Simulation summary

We ran r2SCAN+rVV10 on HfRuN2 [P3m1] and found that its mean Fermi velocity is 2.699 10⁵ m/s.
We ran DFT-r2SCAN on FeB-type YPt [Pnma] (-2.4% uniaxial strain along [001]) and found that its longest distance from Pt to its first shell of neighbours is 3.012 Å and its mean transverse strain is 0.939 %.
When HgZnNCl [P3m1] is calculated with DFT (LDA), the formation energy is 0.00 eV/atom.
When H12CuSnN2O6 [P-1] (+3% biaxial strain in the (100) plane) is calculated with r2SCAN+D3(BJ), the longest distance from Sn to its first shell of neighbours is 2.107 Å and the strain normal to the (100) plane is -1.286 %.
We ran DFT (LDA) on SrAgAs [P63/mmc] (+1.2% uniaxial strain along [1-100]) (remark: without LO-TO splitting) and found that its highest zone-center phonon is 189 cm-1.
When bcc Fe is calculated with DFT-PBE, the elastic Debye temperature is 470.4 K. In experiments on it, the Debye temperature is 460 K (298 K, calorimetric, from heat capacity).
We ran DFT-PBE on La2ZrN2S2 [P-6m2] and found that its density is 5.279 g/cm³, its mean distance to the nearest neighbour is 2.515 Å, its lattice constant a is 3.722 Å, its lattice constant c is 12.09 Å and its mean distance from the La site to its 6 nearest neighbours is 2.741 Å.
When BaSrRu2O6 [Amm2] (+2.4% biaxial strain in the (001) plane) is calculated with DFT-PBEsol, the longest distance from Sr to its first shell of neighbours is 2.637 Å and the strain normal to the (001) plane is -2.225 %.
We ran PBE+D3(BJ) on alpha-V2O5 and found that its shear modulus (Hill average) is 32.22 GPa and its Young's modulus (Hill average) is 82.53 GPa.
When HfZrGe2O8 [C222] (on the lattice of HfZrTi2O8) is calculated with DFT-r2SCAN (remark: doubtful), the hole mass (harmonic mean over directions) is 4.453 m_e.
We ran DFT-PBEsol on TaVH [Cm] (-1% biaxial strain in the (001) plane) and found that its lattice constant a is 4.552 Å, its lattice constant b is 3.185 Å, its lattice constant c is 4.558 Å, its density is 11.70 g/cm³, its mean distance to the nearest neighbour is 1.824 Å and its shortest distance from H to its first shell of neighbours is 1.772 Å.
We ran TPSS on MgSn2TeO6 [Fm-3m] and found that its formation energy is -1.44 eV/atom.
When a 2D sheet of ZrTiSn2S8 (+1.5% biaxial strain in its plane) is calculated with DFT-PBE, the electron affinity is 6.32 eV.
When In2AlAsSb2 [Imm2] (-3% biaxial strain in the (001) plane) is calculated with DFT (LDA), the volume is 28.8 Å³/atom.
When FeB [Pnma] (no spin) is calculated with DFT-PBEsol, the volume is 7.6 Å³/atom. Measurements on FeB (Pnma) find a volume of 8.23 Å³/atom (300 K, diffraction).
When Te2P2O9 [Cc] is calculated with DFT-PBEsol, the shortest distance from O to its first shell of neighbours is 1.551 Å and the longest distance from O to its first shell of neighbours is 1.919 Å.
We ran MACE-MPA-0 (machine-learned potential) on Dion–Jacobson layered perovskite CsLaNb2O7 (+2.25% uniaxial strain along [001], other dimensions held) and found that its energy relative to the unstrained cell is 2.019 meV/atom and its uniaxial stress, positive in tension is 1.633 GPa.
When PbMg3Se2Te2 [Pm] (on the lattice of PbCd3Se2Te2) is calculated with HSE06@PBE, the theoretical smallest direct gap is 2.300 eV.
When Mn2P [P-62m] is calculated with DFT-PBEsol, the density is 7.003 g/cm³, the mean distance to the nearest neighbour is 2.293 Å, the lattice constant a is 5.998 Å, the lattice constant c is 3.216 Å and the mean distance from the Mn site to its first shell of neighbours is 2.502 Å. Experimentally, it has a density of 6.333 g/cm³ (X-ray) and a = 6.081, c = 3.46 Å (Guinier X-ray powder diffraction).
We ran revTPSS on TiSi3O8 [C2/m] (on the lattice of GeSi3O8) and found that its electron effective mass is 2.23 m_e.
When Sr2ZnN2 [I4/mmm] (+2% biaxial strain in the (001) plane) is calculated with PET-MAD-S 1.6 (machine-learned potential), the lowest optical phonon at the zone centre (negative if imaginary) is 120.3 cm⁻¹.
We ran GLLB-SC on CaCl2-type CaBr2 (+1% uniaxial strain along [010], other dimensions held) and found that its hole mass (harmonic mean over directions) is 1.001 m_e.
When β-Si3N4 (-1.5% uniaxial strain along [0001], other dimensions held) is calculated with GFN1-xTB (tight binding), the hole mass (harmonic mean over directions) is 1.721 m_e, the energy relative to the unstrained cell is 3.072 meV/atom and the uniaxial stress, positive in tension is -5.874 GPa.
When Sr2CaGa3Sn3H3 [R3] is calculated with DFT-PBEsol (remark: without LO-TO splitting), the highest zone-center phonon is 1217 cm-1.